First-principles data

HSE predicts that SrAuSb [P-6m2, No. 187] has a volume of 28.4 Å³/atom. In experiments on SrAuSb (P63/mmc), the volume is 27.40 Å³/atom (diffraction).
TM predicts that W3Al [Pm-3n] has a density of states N(E) averaged over approximately EF ± 0.2 eV of 0.407 states/eV per atom.
PET-OMat-S (machine-learned potential) predicts that NbPd2Cu [P4/mmm, No. 123] (remark: doubtful: the cell is unstable against strain in DFT) has a bulk elastic modulus of 150 GPa.
r²SCAN predicts that PdPt3Al8 [Pm-3m, No. 221] has a volume of 17.1 Å³/atom.
PET-OMAD-S (machine-learned potential) predicts that Ge9Si5 [R3m, No. 160] has a volume of 21.6 Å³/atom.
LDA predicts that AgInSeS [I2_12_12_1, No. 24] (remark: doubtful: it includes the strain energy of another functional's geometry) has a formation energy referenced to the I-42d phases of AgInSe2 and AgInS2 of 3.161 meV atom⁻¹.
WC gives Li2SrS2 [P-3m1, No. 164] a formation energy per atom of -1.79 eV per atom.
WC gives SrCa4CdSe6 [C2/m] a computed min. direct gap of 1.815 eV.